AuTaH6 (R-3m)
functional: rSCAN
remark: doubtful: it includes the strain energy of another functional's geometry
E_f: 0.44 eV atom⁻¹

rhombohedral molybdenum cobalt silicide (MoCoSi4) (R-3m, #166)
functional: MACE-MPA-0 (machine-learned potential)
remark: without LO-TO splitting
highest phonon wavenumber at q = 0 (without LO–TO splitting): 391 cm^-1

tetragonal tungsten ruthenium boride (W2RuB2) (P4/mbm, #127)
functional: DFT-r2SCAN
electronic density of states near the Fermi level (within about 0.2 eV): 0.621 states/eV per atom

Ca4BiSe2Cl (I4/mmm)
functional: DFT-r2SCAN
a: 6.087 angstrom
cell length c: 12.18 angstrom
volumetric mass density: 4.141 g/cm³
average nearest-neighbor distance: 3.039 angstrom

tetragonal lutetium digermanate
functional: DFT-PBEsol
frequency of the lowest Γ-point optical mode (negative values denote imaginary frequencies): 57.52 cm^-1
mean high-frequency relative permittivity: 3.877
orientationally averaged refractive index in the long-wavelength limit: 1.969
linear birefringence (e-ray index minus o-ray index): -0.008

α-elemental boron (R-3m, #166)
functional: GLLB-SC
mh* (harmonic average over directions): 0.288 m_0
experiment: B (β-rhombohedral, R-3m): hole mass = 1.8 m_e

MnAu6Li (C2/m), on the lattice of MnAu6Zn
functional: DFT-PBEsol
average nearest-neighbor distance: 2.810 angstrom
average nearest-neighbor distance at the 12-coordinate Li site: 2.841 angstrom

CuSn3 (Pm-3m), on the lattice of CuIn3
functional: DFT (LDA)
remark: doubtful
electronic density of states near the Fermi level (within about 0.2 eV): 0.304 states/eV per atom
⟨vF⟩: 10.35 10⁵ m/s

hexagonal intermetallic PtPd15 (P-6m2, #187)
functional: DFT-HSE06
calculated band gap Eg: 0.00 eV

γ′-TiCo3, +2.4% [111] uniaxial strain
functional: SOGGA11
atomic volume: 12.5 Å³/atom
experiment: unstrained TiCo3 (Pm-3m): volume = 11.38 Å³/atom (diffraction)

trigonal intermetallic Nb5W4 (P-3m1, #164)
functional: PET-OMat-S (machine-learned potential)
frequency of the lowest Γ-point optical mode (negative values denote imaginary frequencies): 99.10 cm^-1

KCN5O2 (Cc), -0.5% biaxial strain in the (001) plane
functional: DFT-PBEsol
energy relative to the unstrained structure: 0.148 meV atom⁻¹
average in-plane stress (tensile positive): -0.109 GPa

cubic manganese monotelluride (MnTe) (F-43m, #216), +0.75% equibiaxial strain in (111)
functional: DFT-PBEsol
electronic density of states near the Fermi level (within about 0.2 eV): 0.604 states/eV per atom
⟨vF⟩: 1.925 10⁵ m/s
spin polarisation in the vicinity of the Fermi level: -59.17 %
maximum local spin moment: 4.270 μB
magnetocrystalline anisotropy energy (positive for an easy axis): -0.021 meV atom⁻¹
magnetocrystalline anisotropy energy density (positive for an easy axis): -0.110 MJ/m³
experiment: unstrained MnTe (hexagonal NiAs type, P63/mmc): ordered moment = 4.8 μB (for Mn, neutron diffraction)

tetragonal intermetallic MnPt6In (P4/mmm, #123), shear strain of +3.6% between the [110] and [001] directions
functional: DFT-r2SCAN
average nearest-neighbor distance: 2.748 angstrom
shortest bond length from Pt to its first coordination sphere: 2.728 angstrom
longest Pt–neighbour distance in the first coordination sphere: 2.900 angstrom

MgAg2SiSe4 (I-42m)
functional: DFT-PBEsol
average electron effective mass: 0.11 m_0

trigonal S1 Se5 Sn2 Zr1 (P3m1, #156)
functional: r2SCAN+rVV10
calculated minimum vertical band gap: 1.209 eV

triclinic lead cadmium tin selenide (PbCdSn2Se4) (P-1, #2)
functional: PET-MAD-S 1.6 (machine-learned potential)
shear sound speed (polycrystalline): 1.879 km s⁻¹
Debye temperature from elastic constants: 208.9 K

hexagonal intermetallic W3Co2Al3 (P-62m, #189), +2.4% equibiaxial strain in (11-20)
functional: DFT-HSE06
electronic density of states near the Fermi level (within about 0.2 eV): 0.391 states/eV per atom
energy relative to the unstrained structure: 16.89 meV atom⁻¹
average in-plane stress (tensile positive): 8.124 GPa

rhombohedral sodium scandium titanium oxide (NaScTi2O6) (R3, #146)
functional: DFT-r2SCAN
remark: doubtful
mh* (harmonic average over directions): 2.610 m_0

ZrTa2SiC4 (R3m)
functional: vdW-DF-cx
electronic density of states near the Fermi level (within about 0.2 eV): 0.206 states/eV per atom

cubic potassium iron oxide (KFeO3) (Pm-3m, #221)
functional: PET-OMat-S (machine-learned potential)
remark: without LO-TO splitting
highest phonon wavenumber at q = 0 (without LO–TO splitting): 445 cm^-1

monoclinic tin platinum telluride (SnPtTe4) (C2/m, #12)
functional: r2SCAN+rVV10
electronic density of states near the Fermi level (within about 0.2 eV): 0.134 states/eV per atom

Co2S (Cmcm)
functional: r2SCAN+rVV10
calculated band gap Eg: 0.00 eV

rhombohedral lanthanum nickel tantalum oxide (LaNi2TaO6) (R3, #146)
functional: DFT-HSE06
volumetric mass density: 7.473 g/cm³
average nearest-neighbor distance: 2.021 angstrom
a: 5.352 angstrom
cell length c: 14.33 angstrom
average nearest-neighbor distance at the 6-coordinate La site: 2.456 angstrom

cubic Cr3 Mg4 Mn4 Mo4 W1 (P-43m, #215)
functional: DFT-r2SCAN
remark: doubtful
atomic volume: 15.7 Å³/atom

La2AuCdSi2 (P-6m2)
functional: DFT-r2SCAN
atomic volume: 24.3 Å³/atom

rhombohedral elemental sulfur (S) (R-3m, #166), at 1.5 GPa
functional: r2SCAN+D3(BJ)
volumetric mass density: 2.634 g/cm³
average nearest-neighbor distance: 1.868 angstrom
d_avg (S site to first-shell neighbours): 1.868 angstrom
experiment: S (octahedral (orthorhombic), Fddd) at ambient pressure: density = 2.07 g/cm³ (273 K)

TiSeS4 (P2/m), -3.6% biaxial strain in the (100) plane, other dimensions held
functional: rev-vdW-DF2
median ħω of optical transitions: 2.114 eV
energy relative to the unstrained structure: 30.39 meV atom⁻¹
average in-plane stress (tensile positive): -6.994 GPa

orthorhombic B3 In1 N4 (Amm2, #38), +0.75% equibiaxial strain in (010)
functional: PET-OMAD-S (machine-learned potential)
atomic volume: 9.8 Å³/atom

tetragonal intermetallic V2CrMo (P4/mmm, #123)
functional: DFT (LDA)
compression modulus: 255 GPa

orthorhombic intermetallic CeNiAlGa3 (Cmcm, #63)
functional: DFT-HSE06
E_f: -0.59 eV atom⁻¹

tetragonal molybdenum tungsten iridium silicide (MoWIr4Si2) (P4/mmm, #123)
functional: PET-OMat-S (machine-learned potential)
atomic volume: 14.1 Å³/atom